First-principles data

At the AM05 level, the (110) surface of L10 PtFe (P4/mmm) (9.5 Å film) shows a N(E) within ~0.2 eV of E$_F$ of 0.887 states/eV per atom, a spin polarisation near the Fermi level of -51.59 % and a maximum local spin moment of 3.196 μ_B.

At the DFT-PBEsol level, a N$_\text{C}$ center (site 3 of 6) in SnSi$_5$C$_6$ (P3m1) (doped with 16.7% nitrogen) shows a unit-cell edge length a of 3.168 Å, a c lattice constant of 15.34 Å, a ⟨d$_{NN}$⟩ (dopant site, 4-fold coordination) of 1.890 Å and a volume change per atom of -1.012 %.

According to DFT-HSE06, the (001) surface of wolframite-type ScNbO4 (P2/c) (10.1 Å film) has a computed energy band gap of 4.6 eV. When bulk ScNbO4 (monoclinic wolframite-type, P2/c) is measured, the band gap is 4.8 eV (powder, UV-vis diffuse reflectance).

At the DFT (LDA) level, the (100) surface of LaIr2Si2 (P4/nmm) (8.4 Å film) shows a vacuum work function of 4.3 eV.

At the DFT-r2SCAN level, a V$_\text{As}$[0] center in Ag$_3$As (silver arsenide) (P6$_3$/mmc) (calculated in a cell of 24 atoms) shows a N(E) within ~0.4 eV of E$_F$ of 0.289 states/eV per atom.

At the SevenNet-l3i5 (machine-learned potential) level, Ba$_2$CuO$_3$ (Immm) shows a formation energy per atom of -2.0 eV atom⁻¹.

According to DFT-PBE, the (11$\bar{2}$0) surface of GaAlB$_2$N$_4$ (P3m1) (slab thickness = 7.2 Å) has a nearest-neighbor distance averaged over all atoms of 1.604 Å, a film thickness (nucleus to nucleus) of 6.115 Å and a minimum interatomic distance of 1.433 Å.

According to DFT-PBEsol, the (010) surface of MgZn$_3$O$_4$ (Cm) (slab thickness = 8.1 Å) has a specific surface energy of 1.1 J m-2.

At the DFT-PBE level, the (11-20) surface of Ga2Al3As5 (R3m) (8.1 Å film) shows an ionization energy of 5.2 eV.

According to PBE+D3(BJ), a Cl$_\text{S}$ center (site 4 of 4) in HfZrS$_2$TeSe (Pm) (1 of 8 replaced) has a unit-cell edge length a of 6.406 Å, a b of 3.698 Å, a c lattice constant of 12.53 Å, a ⟨d$_{NN}$⟩ (dopant site, 3-fold coordination) of 2.677 Å and a volume change per atom of -0.017 %.

According to DFT-PBEsol, Na$_5$LiCl$_4$Br$_2$ (C2) has a mass per unit volume of 2.612 g/cm³, a nearest-neighbor distance averaged over all atoms of 2.731 Å, a unit-cell edge length a of 6.924 Å, a b of 11.96 Å, a c lattice constant of 6.919 Å and a cell angle beta (conventional cell) of 110.0 deg.

According to DFT-r2SCAN, the (110) surface of RhPtAl$_2$ (P4/mmm) (slab thickness = 11.0 Å) has a vacuum work function of 4.9 eV.

According to DFT-PBE, a N$_\text{O}$ center (4-fold site) in Ca$_4$Al$_6$O$_{13}$ (tetracalcium trialuminate) (I$\bar{4}$3m) (1 of 26 replaced) (remark: doubtful) has a net μ$_{spin}$ per cell of 1 μ_B and a maximum local spin moment of 0.558 μ_B.

According to MACE-MPA-0 (machine-learned potential), InGaAl6B4As12 (P1, triclinic) has a formation energy per atom of -0.1 eV atom⁻¹.

At the AM05 level, Nb$_2$CN (R$\bar{3}$m) shows a N(E) within ~0.4 eV of E$_F$ of 0.324 states/eV per atom.

At the DFT-PBE level, a Zr$_\text{i}$[0] center in ZrO$_2$ (zirconium dioxide) (Pbcn) (calculated in a cell of 24 atoms) shows a max. displacement of host atoms of 0.249 Å.